GW (G0W0 from HSE06) run on CsTlO2 (C2/m, monoclinic) finished: calculated VBM–CBM gap = 2.41 eV
rVV10 run on TaMo2Se6 (Cm, monoclinic) finished: calculated VBM–CBM gap = 0.00 eV
HSE06 run on HfZr2Ag (P4/mmm, tetragonal) finished: calculated VBM–CBM gap = 0.00 eV
LAK run on TaMo3W2Al2 (I4mm, tetragonal) finished: calculated VBM–CBM gap = 0.00 eV
HSE12s run on Sc2ZrNiAu2Al3, (010) film, about 12 Å thick ({10-10} on the underlying hexagonal axes), with Ag for the outermost Au finished: calculated VBM–CBM gap = 0.00 eV
PBEsol run on Hf8Ni6CuAu (Cm) finished: calculated VBM–CBM gap = 0.00 eV
HSEsol run on SrRu2O6(10-11) slab (P-31m, trigonal), 13.5 Å thick film finished: calculated VBM–CBM gap = 0.00 eV; vs observed: bulk SrRu2O6 (P-31m): band gap 0.4 eV (single crystal, 10 K, Ru L3 RIXS)
r²SCAN0 run on KNaPdAs2 (Cmcm, orthorhombic) finished: calculated VBM–CBM gap = 2.13 eV
HSE12s run on CuSnSbSe3 (P21/m), (010) surface, 8.0 Å film finished: calculated VBM–CBM gap = 0.92 eV
HSEsol run on TaTi3Mo2Pt2 (I4mm, tetragonal) finished: calculated VBM–CBM gap = 0.00 eV
HSE06 run on In2AlP3 (Cmc21) finished: calculated VBM–CBM gap = 2.08 eV
v2-sregTM run on MgRh3In2 (Cmmm, orthorhombic) finished: calculated VBM–CBM gap = 0.00 eV
BLYP run on Cu3Pd3Au6In4 (Fmmm, orthorhombic) finished: calculated VBM–CBM gap = 0.00 eV
HSEsol run on ordered W0.5Mo0.5Ge2(110) slab (P4/mmm, tetragonal), 9.3 Å thick film finished: calculated VBM–CBM gap = 0.00 eV
HSE06 run on YTiNbIr2 (I-4m2, tetragonal) finished: calculated VBM–CBM gap = 0.00 eV
HSE06 run on Mn (R-3m) finished: calculated VBM–CBM gap = 0.00 eV; vs observed: Mn (P4132): band gap 0 eV (a metal, no gap)
HSE06 run on Cu2Al5(101) slab (I4/mmm, tetragonal), 8.3 Å thick film finished: calculated VBM–CBM gap = 0.00 eV
r²SCAN+SOC run on Au2PdSn(100) slab (I-4m2, tetragonal), 6.1 Å thick film finished: calculated VBM–CBM gap = 0.00 eV
HSE06 run on Ba2SrRuSb2O6 (P-3m1, trigonal) finished: calculated VBM–CBM gap = 0.00 eV
r2SCAN run on cubic antiperovskite Ca3GeO (Pm-3m, cubic) finished: calculated VBM–CBM gap = 0.24 eV; vs observed: Ca3GeO (Imma): optical gap 0.8 eV (from a Tauc plot for a direct gap, at room temperature, by diffuse reflectance, on a pressed powder)
HISS+SOC run on Mg2Zn3S4Se (Cm), (010) surface, 7.8 Å film finished: calculated VBM–CBM gap = 4.21 eV
SG4 run on Sc2NiPtPd2ZnCd (I2_12_12_1, orthorhombic) finished: calculated VBM–CBM gap = 0.00 eV
HSE06+D3 run on BaBi2O4 (R-3m, rhombohedral), atomically thin sheet, 3L finished: calculated VBM–CBM gap = 3.31 eV
HSE06 run on Zn5S4Se (I-4m2), (100) surface, 5.7 Å film finished: calculated VBM–CBM gap = 3.24 eV